{"formula": "In2GaAlO6", "sg": "R3", "case": "-1.6% (0001) biaxial strain", "xc": "DFT-PBE", "cell volume per atom [A^3/atom]": 11.1}
{"formula": "K2TlIn", "sg": "F-43m", "xc": "PBE+D3(BJ)", "cell volume per atom [A^3/atom]": 31.9}
{"formula": "Si3C2Ge", "sg": "Cm", "case": "+0.75% (001) biaxial strain", "xc": "DFT-PBEsol", "cell volume per atom [A^3/atom]": 13.3}
{"formula": "AlB2N3", "sg": "Cm", "case": "pressurized to 12 GPa", "xc": "DFT (LDA)", "cell volume per atom [A^3/atom]": 8.1}
{"formula": "NiPt3Si4", "sg": "Pm", "case": "+3% (100) biaxial strain", "xc": "DFT-PBE", "cell volume per atom [A^3/atom]": 15.1}
{"formula": "FeMnPtNi", "sg": "Pmmm", "xc": "DFT-PBEsol", "cell volume per atom [A^3/atom]": 12.3}
{"formula": "Sr2MnFeO6", "sg": "P4/mmm", "xc": "MACE-MPA-0 (machine-learned potential)", "cell volume per atom [A^3/atom]": 11.9}
{"formula": "Ti2HgN2", "sg": "P4mm", "case": "pressurized to 15 GPa", "xc": "PET-OMAD-S (machine-learned potential)", "cell volume per atom [A^3/atom]": 14.0}
{"formula": "Mo", "sg": "P63/mmc", "xc": "DFT-PBEsol", "cell volume per atom [A^3/atom]": 15.6, "measured": "Mo (Im-3m): volume 15.59 Å³/atom (diffraction)"}
{"formula": "La2AgCuGe4", "sg": "P-4m2", "xc": "MACE-MPA-0 (machine-learned potential)", "cell volume per atom [A^3/atom]": 22.8}
{"formula": "SnZnO2", "sg": "P3m1", "xc": "DFT-r2SCAN", "cell volume per atom [A^3/atom]": 16.3}
{"formula": "RbAlPBr", "sg": "Cc", "xc": "PET-MAD-S 1.6 (machine-learned potential)", "cell volume per atom [A^3/atom]": 32.2}
{"formula": "Na5LiS6", "sg": "Amm2", "case": "+1.6% (010) biaxial strain", "xc": "WC", "cell volume per atom [A^3/atom]": 22.0}
{"formula": "KCu4Se3", "sg": "P4/mmm", "xc": "MACE-MPA-0 (machine-learned potential)", "cell volume per atom [A^3/atom]": 20.4}
{"formula": "HgZnTe2", "sg": "R3m", "case": "+3% (0001) biaxial strain", "xc": "rev-vdW-DF2", "cell volume per atom [A^3/atom]": 34.4}
{"formula": "vanadium(III) oxide chloride (VOCl)", "sg": "Pmmn", "case": "+1.5% (001) biaxial strain", "xc": "r²SCAN+D3(BJ)", "cell volume per atom [A^3/atom]": 16.6, "measured": "unstrained VOCl (Pmmn): volume 16.44 Å³/atom (diffraction)"}
{"formula": "Cu3Au-type TaIr3", "xc": "PET-OMAD-S (machine-learned potential)", "cell volume per atom [A^3/atom]": 14.6, "measured": "volume 14.70 Å³/atom (diffraction)"}
{"formula": "ScH3O3", "sg": "P63/m", "xc": "SevenNet-0 (machine-learned potential)", "cell volume per atom [A^3/atom]": 8.0}
{"formula": "ZrC", "sg": "P63mc", "xc": "DFT-PBE", "cell volume per atom [A^3/atom]": 16.4, "measured": "ZrC (Fm-3m): volume 12.98 Å³/atom (298 K, diffraction)"}
{"formula": "α-quartz SiO2", "sg": "P3221", "case": "-1.2% uniaxial strain along [0001]", "xc": "PBE+D3", "cell volume per atom [A^3/atom]": 12.5, "measured": "unstrained SiO2 (P3221): volume 12.55 Å³/atom (diffraction)"}
{"formula": "Cu4CdZnSn2S8", "sg": "P-42m", "case": "-1% (001) biaxial strain", "xc": "PET-MAD-S 1.6 (machine-learned potential)", "cell volume per atom [A^3/atom]": 20.4}
{"formula": "hcp elemental tin", "xc": "BLYP", "cell volume per atom [A^3/atom]": 31.9, "measured": "Sn (I41/amd): volume 27.06 Å³/atom (298 K, diffraction)"}
{"formula": "Ga4Al3N4P3", "sg": "Cm", "xc": "DFT-PBEsol", "cell volume per atom [A^3/atom]": 14.3}
{"formula": "Fe7CoMnNi5", "sg": "P4mm", "xc": "DFT-PBEsol", "remark": "doubtful", "cell volume per atom [A^3/atom]": 10.6}
{"formula": "Ba2ZrTiO6", "sg": "P4/mmm", "case": "+2% uniaxial strain along [001]", "xc": "DFT-r2SCAN", "cell volume per atom [A^3/atom]": 14.0}
{"formula": "trimagnesium diarsenide (Mg3As2)", "sg": "Pn-3m", "xc": "PET-OMat-S+D3(BJ) (machine-learned potential)", "cell volume per atom [A^3/atom]": 23.0, "measured": "volume 22.70 Å³/atom (diffraction)"}
{"formula": "GaAl2N3", "sg": "P-3m1", "xc": "DFT-PBEsol", "cell volume per atom [A^3/atom]": 8.7}
{"formula": "BiRuO3", "sg": "P4mm", "xc": "rev-vdW-DF2", "cell volume per atom [A^3/atom]": 12.8}
{"formula": "CdHgPCl", "sg": "Pmm2", "case": "+2.4% (010) biaxial strain", "xc": "PBE+D3(BJ)", "cell volume per atom [A^3/atom]": 29.2}
{"formula": "TaRuCN", "sg": "R3m", "xc": "SevenNet-l3i5 (machine-learned potential)", "cell volume per atom [A^3/atom]": 12.3}
{"formula": "CaGa2", "sg": "P63/mmc", "xc": "DFT-PBEsol", "cell volume per atom [A^3/atom]": 20.4}
{"formula": "Ag2Cu2PF", "sg": "P4mm", "case": "pressurized to 10 GPa", "xc": "CHGNet 0.3.0 (machine-learned potential)", "remark": "doubtful: it relaxed to a cell whose proportions differ from the given one's by over 8%", "cell volume per atom [A^3/atom]": 13.2}